Crystal  Space group  Case  Theory  Remark  Result  observed
L1₂-ordered AgPt3  -  -0.8% strain applied along the [001] axis  rVV10  -  lowest zone-centre optic mode frequency (negative when imaginary) 112.2 1/cm  -
InBSb2  P-4m2  -  WC  -  electronic density of states near the Fermi level (within about 0.2 eV) 0.136 states/eV per atom  -
IrNi3Ta2  R-3m  cell parameters taken from Ta2CoNi3  r²SCAN  -  electronic density of states near the Fermi level (within about 0.2 eV) 0.992 states/eV per atom  -
Ti2Se3  R-3c  (0001) in-plane biaxial strain of +1%  r²SCAN  without LO-TO splitting  highest phonon wavenumber at q = 0 (without LO–TO splitting) 321 1/cm  -
Li4Cs2PSb  Pmm2  -  r²SCAN  -  atomic volume 28.6 Å3/atom  -
RhAg2CsF6  R-3  -  DFT-LDA  -  atomic volume 16.1 Å3/atom  -
SnPt4Si3S4  P1  -  r²SCAN  -  atomic volume 17.2 Å3/atom  -
Li4AgCl5  R3m  +2% uniaxial strain along [1-100]  r²SCAN  without LO-TO splitting  highest phonon wavenumber at q = 0 (without LO–TO splitting) 424 1/cm  -
ferric arsenate  I4_1md  -  GGA-PBEsol  -  bulk modulus 238 GPa  -
Cd2LiNaI6  Cm  -  r²SCAN+D3(BJ)  -  formation enthalpy -1.19 eV atom⁻¹  -
Co5Si  P2/m  -  AM05  -  electronic density of states near the Fermi level (within about 0.4 eV) 1.345 states/eV per atom; spin polarization near the Fermi level -52.27 %; maximum spin magnetic moment on a single atom 1.339 μB  -
Sn3NO4F3  R3  pressure: 5 GPa  HISS  -  calculated direct band gap 2.716 eV  -
BeLiP  P4/nmm  -  LDA (VWN)  -  directional harmonic mean hole mass ⟨1/m_h*⟩⁻¹ 0.355 m_0  -
Pt8VNb  Cmmm  cell parameters taken from NbVAu8  r²SCAN  without LO-TO splitting  highest phonon wavenumber at q = 0 (without LO–TO splitting) 197 1/cm  -
Zr2CaTeO8  Cmmm  (001) in-plane biaxial strain of -1.5%  HSEsol  -  calculated direct band gap 4.675 eV; strain energy per atom 6.118 meV/atom; average in-plane normal stress (+ tensile, − compressive) -5.321 GPa  -
Pd4CdSc  F-43m  cell parameters taken from ScCdNi4  MACE-MPA-0 (machine-learned potential)  without LO-TO splitting  highest phonon wavenumber at q = 0 (without LO–TO splitting) 480 1/cm  -
Na2MgSiSe4  I-42m  -  HISS+SOC  -  calculated direct band gap 3.267 eV; directional harmonic mean hole mass ⟨1/m_h*⟩⁻¹ 1.047 m_0  -
CrAu2O2  P-3m1  -  HSE  doubtful  electronic density of states near the Fermi level (within about 0.2 eV) 0.239 states/eV per atom  -
RbCsH2S2  Pm  -  GGA-PBEsol  doubtful  directional harmonic mean hole mass ⟨1/m_h*⟩⁻¹ 1.056 m_0  -
Mo5Cu  Cmmm  cell parameters taken from TiMo5  r²SCAN  -  calculated band gap 0.00 eV  -
lead(II,IV) oxide  Pbam  (100) in-plane biaxial strain of +1.5%  GGA-PBEsol  -  lowest zone-centre optic mode frequency (negative when imaginary) 29.79 1/cm; mean electronic dielectric constant ε_∞ 6.842; zero-frequency electronic refractive index (directional average) 2.616  unstrained Pb3O4 (minium): refractive index 2.42 (at 589 nm, single value)
lanthanum tantalate  Cmc2_1  -1% strain applied along the [010] axis  GGA-PBEsol  -  lowest zone-centre optic mode frequency (negative when imaginary) 55.05 1/cm; mean electronic dielectric constant ε_∞ 5.168; zero-frequency electronic refractive index (directional average) 2.273  unstrained LaTaO4 (monoclinic P21/c): electronic permittivity 4.63 (ceramic, 300 K, infrared reflectivity fit)
NiAs-type titanium arsenide  -  shear strain of +1.5% between the [11-20] and [1-100] directions  HSE12s  -  electronic density of states near the Fermi level (within about 0.2 eV) 0.581 states/eV per atom; mean Fermi velocity ⟨v_F⟩ 3.154 10⁵ m/s  -
PbGe8Si3  P3m1  shear strain of +2.25% between the [1-100] and [11-20] directions  MACE-MPA-0 (machine-learned potential)  -  strain energy per atom 1.350 meV/atom; shear stress σ_s 0.800 GPa  -
ZnAgCuGeS4  I-4  shear strain of +2.25% between the [110] and [001] directions  vdW-DF2  -  strain energy per atom 1.045 meV/atom; shear stress σ_s 0.660 GPa  -
GaZnMg6  I4/mmm  -  OFR2  -  formation enthalpy -0.03 eV atom⁻¹  -
W2Ta3N5  P-6m2  cell parameters taken from Ta3Nb2N5  r²SCAN  -  calculated band gap 0.00 eV  -
ordered Sc0.5In0.5N  R3m  (0001)-plane biaxial strain: -1.5%, cell clamped out of plane  PET-MAD-S 1.6+D3(BJ) (machine-learned potential)  -  lowest zone-centre optic mode frequency (negative when imaginary) 98.81 1/cm  -
Ga3AlCdZnO8  P-1  -  MACE-MPA-0 (machine-learned potential)  -  atomic volume 11.1 Å3/atom  -
Ta3MoAsP3  Amm2  -  HSE  -  calculated band gap 0.00 eV  -
Mg2SeTe  I-42d  -  r²SCAN  -  atomic volume 29.7 Å3/atom  -
ReWS3Se  P3m1  -  r²SCAN+D3(BJ)  -  atomic volume 18.3 Å3/atom  -